Calculated properties

* hexagonal Sc₇Pt₃ [P6₃mc]: r²SCAN cell volume per atom 21.6 Å^3/atom
* tetragonal calcium methanoate [P4₃2₁2]: r2SCAN+rVV10 cell volume per atom 11.4 Å^3/atom; vs expt.: volume = 11.85 Å³/atom (100 K, diffraction)
* Li2Ba3TaO6 [P-3m1]: r²SCAN cell volume per atom 17.1 Å^3/atom
* orthorhombic K₂Fe₄Cm₂O₁₁ [Cmmm]: r2SCAN+U cell volume per atom 12.1 Å^3/atom
* monoclinic Sr₂Pd₂In₃ [C2/m]: r²SCAN cell volume per atom 25.2 Å^3/atom
* NH4CH2NS2 [Cc]: r2SCAN+rVV10 cell volume per atom 11.1 Å^3/atom
* YFeRu [Imma]: r²SCAN cell volume per atom 17.3 Å^3/atom
* trigonal ScAlWO₆ [P3̄1c]: r²SCAN cell volume per atom 10.7 Å^3/atom